cubic Mg6GeO8 in Fm-3m; rigid-ion Morse (force field); cell volume per atom: 10 Å³ per atom
tetragonal Mn8Ge in I4/mmm; hybrid DFT (HSE06); cell volume per atom: 11 Å³ per atom
S in P3221, +1.5% biaxial strain in the (11-20) plane; HSE06+D3; cell volume per atom: 27 Å³ per atom; vs observed: unstrained S (Fddd): volume = 25.32 Å³/atom (diffraction)
Ca2Pd2TeSeO12 in C2; r²SCAN+rVV10; cell volume per atom: 12 Å³ per atom
triclinic Zn5Te2SSe2 in P1, P1 order with 39% unlike pairs; PET-OMAD-S (machine-learned potential); cell volume per atom: 24 Å³ per atom
orthorhombic CdNi2 in Pnma; hybrid DFT (HSE06) (remark: doubtful: the cell isn't fully relaxed); cell volume per atom: 14 Å³ per atom
monoclinic Lu2In2SeS5 in Cm; HSE06+D3; cell volume per atom: 25 Å³ per atom
TaNi4Al5 in P4/mmm, +0.5% biaxial strain in the (001) plane; DFT (r2SCAN); cell volume per atom: 13 Å³ per atom
trigonal AlB7P6As2 in P3m1; MACE-MPA-0 (machine-learned potential); cell volume per atom: 13 Å³ per atom
In3AlGa2P3Sb3 in P31c; DFT-PBEsol; cell volume per atom: 27 Å³ per atom
orthorhombic HfZrNi2Au in Cmmm, +1% biaxial strain in the (001) plane; DFT-PBEsol; cell volume per atom: 16 Å³ per atom
HgBe3S3Se in Pmm2; DFT-PBEsol; cell volume per atom: 17 Å³ per atom